Simulation summary

[HSE06+D3] PSF3 in Pmn21: lattice constant b = 5.973 Å, crystallographic density D_x = 2.017 g cm⁻³, average nearest-neighbor distance ⟨d_NN⟩ = 1.602 Å, shortest P–X distance (X in the first shell) = 1.538 Å, maximum first-shell bond length around phosphorus = 1.538 Å
[GGA-PBEsol] monoclinic Ag₃SnF₇ in Cm, no. 8, under an applied pressure of 2 GPa: lattice constant b = 7.278 Å, lattice parameter c = 6.102 Å, crystallographic density D_x = 6.420 g cm⁻³, average nearest-neighbor distance ⟨d_NN⟩ = 2.122 Å, maximum first-shell bond length around silver = 2.687 Å, dilatation ΔV/V = -4.730 %
[r²SCAN+D3(BJ)] orthorhombic Cu₂SnSiO₆ in Pmm2, no. 25 (remark: not the ground state; doubtful: two programs disagree under rVV10): lattice constant b = 7.896 Å
[GGA-PBEsol] triclinic WHfTiO₆ in P1, no. 1: lattice constant b = 5.662 Å, lattice parameter c = 6.899 Å, crystallographic density D_x = 4.426 g cm⁻³, average nearest-neighbor distance ⟨d_NN⟩ = 1.840 Å
[r²SCAN] monoclinic Sr₂HgO₂Cl₂ in C2/m, no. 12, (001) in-plane biaxial strain of +0.5%: lattice constant b = 3.993 Å, lattice parameter c = 7.623 Å, crystallographic density D_x = 5.113 g cm⁻³, average nearest-neighbor distance ⟨d_NN⟩ = 2.436 Å
[r²SCAN+D3(BJ)] orthorhombic SeOF₂ in Pca2₁, no. 29: lattice constant b = 7.453 Å, lattice parameter c = 6.122 Å, crystallographic density D_x = 3.496 g cm⁻³, average nearest-neighbor distance ⟨d_NN⟩ = 1.679 Å [measured: a = 5.65, b = 7.46, c = 6.24 Å (diffraction, on the paper's own axes)]
[GGA-PBEsol] Cd2I3Cl3 in C2: lattice constant b = 6.475 Å, crystallographic density D_x = 3.506 g cm⁻³, average nearest-neighbor distance ⟨d_NN⟩ = 2.571 Å, conventional-cell β = 126.2 deg, shortest Cl–X distance (X in the first shell) = 2.489 Å, maximum first-shell bond length around chlorine = 2.560 Å
[r²SCAN] Mg4PdAu3Al2 in C2 (remark: doubtful: the k-mesh, or the interpolation on it, may be too coarse): lattice constant b = 5.499 Å, lattice parameter c = 8.468 Å